crystal, space group, case, expt., method, remark, result
AuPbCl3, "Pm, #6", -, -, DFT (r2SCAN), -, mean bond length between the Au site and its 5 nearest neighbours 3.114 Å
ScAlN2, "P4/nmm, #129", -, -, PET-OMAD-S (machine-learned potential), without LO-TO splitting, ω_max(Γ) 765 cm-1
K5AgO2Po, P4/mmm, -, -, DFT-LDA, -, V/N 28.2 Å³ per atom
ScInAl2N4, "I-4, #82", -, -, DFT (PBEsol), -, total (electronic + ionic) dielectric constant 10.8
TiCo4Pt, "F-43m, #216", -, -, DFT-LDA, -, density of states N(E) averaged over approximately EF ± 0.2 eV 1.607 states/eV per atom; spin polarization ratio near the Fermi energy -69.49 %; maximum local spin moment 1.396 μB
cubic perovskite CaFeO3, Pm-3m, -, -, hybrid DFT (HSE06), -, V/N 10.7 Å³ per atom
BaCa2Sr3F6, "C2/m, #12", -, -, DFT (r2SCAN), -, D_calc 3.390 g cm⁻³; average nearest-neighbor distance ⟨dNN⟩ 2.471 Å; lattice constant a 7.156 Å; cell parameter along the b axis 12.41 Å; unit-cell edge length c 6.977 Å; β angle of the conventional unit cell 109.9 °
magnesium boron nitride (Mg3BN3), "P63/m, #176", -, Mg3BN3 (P63/mmc): volume 12.46 Å³/atom (diffraction), DFT (PBEsol), -, V/N 10.1 Å³ per atom
PdCo2Sn4, "R-3m, #166", -, -, SevenNet-0 (machine-learned potential), -, lowest optical-branch frequency at the BZ center (negative for an imaginary mode) 71.72 cm-1
Cu2CoSiSe4, "I-42m, #121", -, -, DFT (r2SCAN), doubtful: it includes the strain energy of another functional's geometry, ΔEf -0.35 eV/atom
Ba3MgC4N8, "R-3m, #166", -, -, revTPSS, -, hole effective mass (harmonic mean over directions) 1.117 m_e
GeBiSe3, P-31m, -, -, HSE06+D3(BJ), -, calculated band-gap energy 0.71 eV
Ta3NbMo2, P4/mmm, -, -, SevenNet-0 (machine-learned potential), -, V/N 17.4 Å³ per atom
B2Ga2Al3As7, "R3m, #160", -, -, hybrid DFT (HSE06), -, calculated smallest valence-to-conduction band gap at the same k-point 0.994 eV
PbSi3O8, "P2/m, #10", -, -, DFT (r2SCAN), -, D_calc 6.321 g cm⁻³; average nearest-neighbor distance ⟨dNN⟩ 1.816 Å; lattice constant a 4.319 Å; cell parameter along the b axis 2.830 Å; unit-cell edge length c 9.014 Å; β angle of the conventional unit cell 90.09 °
LuTi2InC, "P4/mmm, #123", in the unit cell of ScTi2InC, -, SOGGA, -, density of states N(E) averaged over approximately EF ± 0.2 eV 0.621 states/eV per atom
calcium orthostannate (Ca2SnO4), "Imma, #74", -, Ca2SnO4 (Pbam): band gap 5.05 eV, DFT (r2SCAN), -, calculated smallest valence-to-conduction band gap at the same k-point 3.171 eV
In3GaAl2As6, "P3m1, #156", -, -, DFT (PBEsol), -, incompressibility 62 GPa
Mo2RuNi, "Pmm2, #25", -, -, DFT (PBEsol), -, lowest optical-branch frequency at the BZ center (negative for an imaginary mode) 72.53 cm-1; λep 0.868; conduction-electron mean free path at 300 K 2.753 nm
Ta2V4CN2, "C2, #5", -, -, BEEF-vdW, -, density of states N(E) averaged over approximately EF ± 0.2 eV 0.473 states/eV per atom
TiW2C2, "Immm, #71", -, -, r²SCAN+D3(BJ), -, V/N 11.6 Å³ per atom
AgHg2BSe4, "Pmn21, #31", -, -, hybrid DFT (HSE06), -, D_calc 7.195 g cm⁻³; average nearest-neighbor distance ⟨dNN⟩ 2.287 Å; lattice constant a 8.212 Å; cell parameter along the b axis 6.969 Å; unit-cell edge length c 6.741 Å; average distance between each Se atom and its closest neighbour 2.071 Å
Ca6SeS5, "P-62m, #189", -, -, WC, -, conduction-band effective mass 0.50 m_e
TaV5Pd4, "Cmmm, #65", -, -, DFT (PBEsol), doubtful: it relaxed to a cell whose proportions differ from the given one's by over 8%, ΔEf -0.18 eV/atom